Calculated properties

PBE gives CGeSnZr in P3m1, No. 156 (remark: doubtful: it includes the strain energy of another functional's geometry) a formation enthalpy of 0.4 eV per atom.
PBE0@PBE predicts that LiMg14O16Sb in P4/mmm, No. 123 has a calculated min. direct gap of 2.941 eV.
PBEsol predicts that CdSnSb2 in P3m1 (+3% uniaxial strain along [0001]) has an average DOS within approximately ±0.2 eV of the Fermi level of 0.299 states/eV per atom, a total energy per atom referenced to zero strain of 4.432 meV atom⁻¹ and a uniaxial normal stress (compression negative) of 1.687 GPa.
PBEsol predicts that C3Ge2Si5 in R3m, No. 160 (at 5 GPa) has a cell parameter a of 3.009 Å, a lattice parameter c of 49.82 Å, a density of 4.104 g/cm^3, an average distance from each atom to its closest neighbor of 2.056 Å, a minimum distance from Ge to its nearest neighbors of 2.422 Å and a maximum distance from Ge to its first-shell neighbors of 3.009 Å.
PBEsol predicts that CdO4Sc2 in R3m, No. 160 has an effective mass of electrons of 0.44 m0.
MACE-MPA-0 (machine-learned potential) gives Mg4O8SiSn in F-43m, No. 216 a Voigt–Reuss–Hill shear modulus of 80.66 GPa, a VRH-averaged elastic modulus E of 206.7 GPa, an elastic stiffness coefficient c11 of 238.2 GPa, an elastic stiffness coefficient c12 of 117.6 GPa, an elastic stiffness coefficient c44 of 98.01 GPa and a Hill-averaged Poisson ratio of 0.282.
PBE predicts that Ge2Si in P-3m1, No. 164 has a cell parameter a of 4.001 Å, a lattice parameter c of 9.814 Å, a density of 4.230 g/cm^3 and an average distance from each atom to its closest neighbor of 2.442 Å.
EAM (force field) gives Co3Fe13 in P4/mmm, No. 123 a mean atomic volume of 12 Å3/atom.
PBE predicts that RbKNb2O6 in P4/mmm (-1.6% uniaxial strain along [001]) (remark: doubtful) has a reciprocal of the direction-averaged inverse hole effective mass of 1.509 m0.
PBEsol predicts that pyrite-type CdS2 in Pa-3 has a frequency of the lowest Γ-point optical mode (negative values denote imaginary frequencies) of 52.02 cm-1, an average high-frequency dielectric constant of 8.044, a static refractive index n(0) averaged over directions of 2.836 and a double refraction (ne − no) of 0.000.
PBEsol predicts that In4GaP3As2 in R3m (+1.2% biaxial strain in the (0001) plane) has a lattice strain perpendicular to the (0001) planes of -0.683 %.
MACE-MPA-0 (machine-learned potential) predicts that wolframite-type gallium orthotantalate in P2/c, No. 13 has a mean atomic volume of 11 Å3/atom.
HSE06@PBE gives ferroelectric lithium metaniobate in R3c, No. 161 (-1% uniaxial strain along [11-20]) a calculated band gap Eg of 5.5 eV. In the lab, unstrained LiNbO3 (R3c) shows an optical gap of 3.81 eV (optical absorption).
WC predicts that cubic trihafnium tetranitride in I-43d, No. 220 has an effective mass of electrons of 0.34 m0.
PBE gives BiGaO4 in P3121, No. 152 (-1.5% biaxial strain in the (0001) plane) a cell parameter a of 5.220 Å, a lattice parameter c of 12.63 Å, a density of 5.727 g/cm^3, an average distance from each atom to its closest neighbor of 1.892 Å, a minimum distance from Bi to its nearest neighbors of 2.026 Å and a maximum distance from Bi to its first-shell neighbors of 2.038 Å.
PBE predicts that a free-standing 2D crystal of Mo2SSe3 (+0.8% uniaxial strain along a shortest lattice vector) (remark: doubtful) has an ionization potential of 5.3 eV.
GW (G0W0 from PBE) predicts that Cd2SeTe in P3m1, No. 156 has a calculated band gap Eg of 0.9 eV.
PBEsol gives NaH2As3O9 in P-1 (+1% biaxial strain in the (001) plane) a maximum distance from O to its first-shell neighbors of 1.869 Å and a lattice strain perpendicular to the (001) planes of -0.785 %.
PBEsol predicts that Ge2IrNi3Si2 in Pm, No. 6 has a mean atomic volume of 13 Å3/atom.
SCAN gives Re7W in P2/m, No. 10 (on the lattice of WMo7) a calculated band gap Eg of 0.0 eV.
PBEsol predicts that CuMn3O4 in R-3m, No. 166 has a formation enthalpy of -1.1 eV per atom.
PBE predicts that GeSi2N4 in R3m (+3% uniaxial strain along [0001]) has a total (electronic + ionic) dielectric constant of 15.
PBE gives Ge2PbSi in P-4m2, No. 115 (on the lattice of SnSiGe2) an average distance from each atom to its closest neighbor of 2.501 Å and an average Pb-site bond length (4 nearest neighbors) of 2.676 Å.
r²SCAN+rVV10 gives Pd5CaSe in P4/mmm an elastic stiffness coefficient c33 of 180.4 GPa, an elastic stiffness coefficient c44 of 44.72 GPa, a Hill-averaged Poisson ratio of 0.352, a speed of sound (longitudinal, polycrystalline) of 4.466 km/s, a transverse elastic wave velocity in the polycrystal of 2.133 km/s and a Debye temperature (elastic) of 278.6 K.
r2SCAN gives B2 caesium bromide a mean atomic volume of 40 Å3/atom.
PBEsol gives BCu2GaS4 in I-4, No. 82 a formation enthalpy of -0.5 eV per atom.
PBEsol predicts that InO6Sr2Ta in I4/m, No. 87 (remark: doubtful) has a reciprocal of the direction-averaged inverse hole effective mass of 2.558 m0.
PET-OMat-S (machine-learned potential) gives GaN2Sc in R-3m, No. 166 (+1% biaxial strain in the (10-10) plane) a total energy per atom referenced to zero strain of 1.987 meV atom⁻¹ and a half-trace of the in-plane stress tensor (compression negative) of 2.939 GPa.
MACE-MPA-0 (machine-learned potential) predicts that InAl2P3 in Imm2 has a formation enthalpy of -0.5 eV per atom.
PBEsol predicts that Al3As6BiGa4 in I-4m2, No. 119 has a density of 5.045 g/cm^3, an average distance from each atom to its closest neighbor of 2.483 Å, a cell parameter a of 4.073 Å, a lattice parameter c of 40.41 Å and an average Bi-site bond length (4 nearest neighbors) of 2.665 Å.
PBE gives LiZn3SbO6 in R-3c a reciprocal of the direction-averaged inverse hole effective mass of 1.967 m0.
PBE predicts that tungsten triselenide in P4/ncc, No. 130 has a reciprocal of the direction-averaged inverse hole effective mass of 1.109 m0.